Q: What does DFT-LDA give for Pd_Sn⁰ in PdSn₂ [Fm3̄m, No. 225] (24-atom cell, Sn-rich growth conditions) (remark: doubtful: it includes the strain energy of another functional's geometry)?
A: The defect formation enthalpy ΔHf is 1.78 eV.

Q: What does r2SCAN meta-GGA give for Ta4CrCo7 [Cm] (close pair) (remark: doubtful: it includes the strain energy of another functional's geometry)?
A: The pair interaction energy E_int (negative values indicate attraction) is 0.149 eV.

Task: estimate the BEEF-vdW result for V_In⁰ in InNiGe [F4̄3m, No. 216] (24-atom supercell, referenced to the pure elements) (remark: doubtful: it includes the strain energy of another functional's geometry).
Answer: defect formation enthalpy ΔHf 1.05 eV

Q: What does DFT (PBEsol) give for C40 TaSi₂?
A: The D(E) averaged from about 0.4 eV below to about 0.4 eV above EF is 0.301 states/eV per atom, the Hill shear modulus is 149.8 GPa, the VRH-averaged elastic modulus E is 358.7 GPa, the C11 is 380.1 GPa, the C12 is 87.55 GPa and the C13 is 91.22 GPa.
As measured, it has a shear modulus of 151 GPa (295 K, resonant ultrasound spectroscopy), a Young's modulus of 359 GPa (295 K, resonant ultrasound spectroscopy), a C11 of 375.3 GPa (resonant ultrasound spectroscopy), a C12 of 78.4 GPa (resonant ultrasound spectroscopy) and a C13 of 90.1 GPa (resonant ultrasound spectroscopy).

Task: estimate the DFT (PBEsol) result for a (001) slab of TaSn (≈11-Å-thick layer).
Answer: work function φ 4.14 eV

Task: estimate the LDA+U result for Scᵢ⁰ in ScFe₂SnO₆ [R3, No. 146] (40 atoms per supercell).
Answer: D(E) averaged from about 0.4 eV below to about 0.4 eV above EF 0.150 states/eV per atom, spin polarization near EF -7.22 %, total spin magnetic moment of the cell 0.826 μ_B and largest on-site spin moment 4.152 μ_B

Task: estimate the r2SCAN meta-GGA result for a sheet of Hf2VS4Te2.
Answer: unit-cell edge length a 3.556 Å, unit-cell parameter b 19.42 Å and distance between the outermost atomic planes 3.695 Å

Task: estimate the HSE06 hybrid DFT result for a PdZn₃(100) slab [I4/mmm, No. 139] (7.4 Å thick film) (remark: doubtful: it includes the strain energy of another functional's geometry).
Answer: surface formation energy 1.28 J/m²

Task: estimate the PET-MAD-S 1.6 (machine-learned potential) result for an AgCd₂AlS₄(100) slab [I4̄2m, No. 121] (11.5 Å thick film).
Answer: surface formation energy 0.70 J/m²

Task: estimate the r2SCAN+D3(BJ) result for WMoS₃Se [Cm, No. 8].
Answer: unit-cell edge length a 12.69 Å, unit-cell parameter b 3.202 Å, c-axis lattice parameter 5.545 Å, D_calc 6.776 g/cc, mean nearest-neighbour (NN) spacing 2.421 Å and interaxial angle β in the conventional cell 98.21 deg

Q: What does HSE06 hybrid DFT give for Ti_Mo (site 1 of 4) in Mo₂Ru₃Co₂ [P3m1, No. 156] (x_Ti = 25%)?
A: The D(E) averaged from about 0.4 eV below to about 0.4 eV above EF is 0.600 states/eV per atom, the spin polarization near EF is -0.24 %, the total spin magnetic moment of the cell is 7.567 μ_B and the largest on-site spin moment is 2.213 μ_B.

Task: estimate the HSE06 hybrid DFT result for Pt_W in scheelite-type SrWO₄ (x_Pt = 10%).
Answer: unit-cell edge length a 5.442 Å, c-axis lattice parameter 11.99 Å, mean dopant–neighbour distance over the 4 closest atoms 1.830 Å and change in cell volume per atom -0.228 %